First-principles data

CsLiCd3O4 (Cm) by DD-r2SCANH with spin-orbit coupling => computed E_gap 2.44 eV
EuIrZn2Sb (I4mm) by r2SCAN => magnetization M 0.00 Bohr magnetons per atom
CsSmS2 (R-3m) by r2SCAN+rVV10 => V/N 29.9 Å³ per atom
LaSbF8 (Cccm) by r2SCAN => V/N 17.9 Å³ per atom
Ca2Fe2O5 (I-42m) by a study of an altermagnet's splitting in HSE06 (with r2SCAN+U+rVV10's k-mesh correction) => average altermagnetic spin splitting (HSE06) 0.130 eV
MgBe3H8 (P-4) by r2SCAN => V/N 9.7 Å³ per atom
C2N2Se3 (Pnma) by r2SCAN+D4 => mass density 3.22 g cm⁻³, decomposition energy ΔEd (compound minus competing phases) 491 meV atom⁻¹
Pa2Ag (R-3m) by optB86b-vdW => V/N 23.0 Å³ per atom
MnRu (Pnma) by r2SCAN => mass density 9.62 g cm⁻³, decomposition energy ΔEd (compound minus competing phases) 49 meV atom⁻¹, energy of cohesion 4.84 eV per atom, density of states at the Fermi level 0.95 per eV per atom
PbFe2Se4 (I422), transition: Néel by r2SCAN linear response, Monte Carlo => Néel point calculated by the linear-response method 573 K
FeOsO4 (P2/c) by r2SCAN => maximum on-site magnetic moment 3.69 Bohr magnetons, spontaneous magnetization 0.37 T, absolute spin polarisation at the Fermi level 27 %, E(lowest non-FM order) − E(FM) 21 meV per magnetic atom
Mn5Ga2O8 (I-4) by r2SCAN+U => maximum on-site magnetic moment 4.05 Bohr magnetons, spontaneous magnetization 0.00 T, E(lowest non-FM order) − E(FM) -119.3 meV per magnetic atom
AcSiO2N (C2) by r2SCAN => magnetization M 0.00 Bohr magnetons per atom
Tl2HgSnSe4 (I-42m) by a Pourbaix diagram (r2SCAN+rVV10, with tabulated energies of ions and oxides) => max. dissolved or volatilized atom fraction (O and H not counted, pH 7, E = −0.7 to 0.7 V) 75 %, volume of O-bearing solid corrosion products normalised to the parent volume where the parent is least stable in the −0.7 to 0.7 V window at pH 7 0.0, maximum Pourbaix decomposition energy at pH 7 from −0.7 to 0.7 V 0.61 eV per atom
HfTa3Os8Al4 (Pm-3m), non-spin-polarized by r2SCAN => mass density 16.30 g cm⁻³, energy of cohesion 7.49 eV per atom, density of states at the Fermi level 0.32 per eV per atom
Li2PO2N (Cmc21) by r2SCAN => electronic part of the relative permittivity at the r²SCAN level 2.85